{"compound": "LiI", "space_group": "P63mc", "method": "PBE+D3", "average high-frequency dielectric constant": 3.248, "zero-frequency electronic refractive index (directional average)": 1.802, "extraordinary minus ordinary refractive index": 0.014, "measured": "LiI (Fm-3m): refractive index 1.955 (at 589.3 nm); LiI (phase not stated): electronic permittivity 3.8 (square of refractive index)"}
{"compound": "wurtzite zinc oxide", "method": "PBE+D3", "remark": "doubtful", "average high-frequency dielectric constant": 5.312, "measured": "electronic permittivity 3.7 (wurtzite, 298 K)"}
{"compound": "MgZn2S2Te", "space_group": "Imm2", "method": "DFT (PBE)", "remark": "doubtful", "average high-frequency dielectric constant": 6.150, "zero-frequency electronic refractive index (directional average)": 2.480}
{"compound": "ordered BaZr0.5Ti0.5O3", "space_group": "Fm-3m", "method": "DFT (PBE)", "average high-frequency dielectric constant": 5.637, "zero-frequency electronic refractive index (directional average)": 2.374, "extraordinary minus ordinary refractive index": 0.000}
{"compound": "lithium bromide", "space_group": "Fm-3m", "system": "cell parameters taken from LiCl", "method": "DFT (PBEsol)", "average high-frequency dielectric constant": 3.989, "zero-frequency electronic refractive index (directional average)": 1.997, "extraordinary minus ordinary refractive index": 0.000, "measured": "unstrained LiBr (NaCl structure, Fm-3m): electronic permittivity 3.16 (290 K); unstrained LiBr (NaCl type, Fm-3m): refractive index 1.784 (at 589 nm, 291 K)"}
{"compound": "TiSiO4", "space_group": "Cmmm", "method": "DFT-LDA", "remark": "doubtful", "average high-frequency dielectric constant": 5.724}
{"compound": "HfPtSi", "space_group": "F-43m", "system": "+2% biaxial strain in the (110) plane", "method": "DFT (PBEsol)", "average high-frequency dielectric constant": 16.05, "zero-frequency electronic refractive index (directional average)": 4.006}
{"compound": "hafnium silicate", "space_group": "F-43m", "method": "DFT (PBEsol)", "average high-frequency dielectric constant": 2.243, "zero-frequency electronic refractive index (directional average)": 1.498, "extraordinary minus ordinary refractive index": 0.000, "measured": "HfSiO4 (phase not stated): electronic permittivity 3.8"}
{"compound": "ordered Zn0.5Cd0.5Se0.25Te0.75", "space_group": "C2", "method": "DFT (PBEsol)", "remark": "doubtful", "average high-frequency dielectric constant": 9.092, "zero-frequency electronic refractive index (directional average)": 3.015}
{"compound": "ScAlN2", "space_group": "P3m1", "system": "+3.6% uniaxial strain along [11-20], other dimensions held", "method": "DFT-LDA", "average high-frequency dielectric constant": 5.994}
{"compound": "AlCdInO4", "space_group": "R3m", "system": "under biaxial strain of -0.75% in the (0001) plane", "method": "DFT (PBEsol)", "remark": "doubtful", "average high-frequency dielectric constant": 4.651, "zero-frequency electronic refractive index (directional average)": 2.156}
{"compound": "parascandolaite (potassium magnesium fluoride)", "system": "under uniaxial strain of +3% in the [110] direction", "method": "DFT (PBE)", "average high-frequency dielectric constant": 2.094, "zero-frequency electronic refractive index (directional average)": 1.447, "measured": "unstrained KMgF3 (Pm-3m): electronic permittivity 1.85 (single crystal, infrared reflectivity at room temperature), refractive index 1.404 (at 632.8 nm)"}